Within DFT (r2SCAN), CdAl8B14 (P-6m2) is found to have a ρ_calc of 3.68 g/cm3, an energy relative to the most stable decomposition products of 46 meV per atom, a cohesive energy (E_coh) of 5.08 eV atom⁻¹ and a DOS(E_F) of 0.14 per eV per atom. Within HSEsol, Zn29PtTe24S6 (C2) (NM calculation) is found to have a ρ_calc of 5.72 g/cm3. La2Au5Ge3 (Ibam) was studied in DFT (r2SCAN), where its formation energy equals -0.64 eV atom⁻¹. V6CrHg2 (I4/mmm) was studied in DFT (r2SCAN), where its ρ_calc equals 9.22 g/cm3, its energy relative to the most stable decomposition products equals 76 meV per atom, its cohesive energy (E_coh) equals 3.53 eV atom⁻¹ and its DOS(E_F) equals 0.80 per eV per atom. layered perovskite Sr2IrO4 was studied in DFT (r2SCAN) (remark: the magnetic order is undecided), where its highest magnetic moment on any atom equals 0.47 Bohr magnetons, its magnetization equals 0.12 T, its spin polarization ratio at the Fermi energy (absolute value) equals 81 % and its energy gain of the FM state over the most stable alternative spin configuration equals 0.0 meV per magnetic atom. Measurements on it find an ordered moment of 0.3 μB (for Ir) and a saturation moment per atom of 0.02 μB (weak ferromagnetic net moment from canted spins). InGa2O4F (R-3m) was studied in r2SCAN+rVV10, where its ρ_calc equals 6.09 g/cm3, its energy relative to the most stable decomposition products equals 56 meV per atom and its cohesive energy (E_coh) equals 4.79 eV atom⁻¹. Al5Si18C20PN4 (Pm) was studied in DFT (r2SCAN), where its net magnetization equals 0.00 μB per atom. K3TlSe2 (I-42d) was studied in hybrid DFT (HSE06), where its net magnetization equals 0.00 μB per atom. PdPS (Pbcn) was studied in DFT (r2SCAN), where its net magnetization equals 0.00 μB per atom. Within DFT (r2SCAN), the (001) surface of MgSi2O5 (Cmme) is found to have a γ_surf of 1.02 J m⁻². B2 YRh (Pm-3m) was studied in DFT (r2SCAN), where its ρ_calc equals 7.99 g/cm3, its energy relative to the most stable decomposition products equals -81 meV per atom, its cohesive energy (E_coh) equals 5.65 eV atom⁻¹ and its DOS(E_F) equals 0.44 per eV per atom. Within DFT (r2SCAN), Na3Ge5TaO14 (P321) is found to have a formation energy of -2.06 eV atom⁻¹. Within r2SCAN+rVV10, Rb31Ga(BF4)2Br24Cl6 (R3m) is found to have a formation energy of -2.20 eV atom⁻¹. monoclinic LaPO4 was studied in hybrid DFT (HSE06), where its computed smallest valence-to-conduction band separation at the same k-point equals 7.60 eV, its ρ_calc equals 5.03 g/cm3 and its energy relative to the most stable decomposition products equals -160 meV per atom. When it is measured, the optical gap is 8.0 eV (host exciton creation energy near 10 K) and the density is 5.08 g/cm³ (monazite, calculated from cell). Within DFT (r2SCAN), La12OCl34 (Pm) is found to have a ρ_calc of 3.75 g/cm3, an energy relative to the most stable decomposition products of 31 meV per atom and a cohesive energy (E_coh) of 4.81 eV atom⁻¹. Within r2SCAN+rVV10, the (103) surface of Li5Ga2SbSe8 (P-42m) is found to have a γ_surf of 0.51 J m⁻².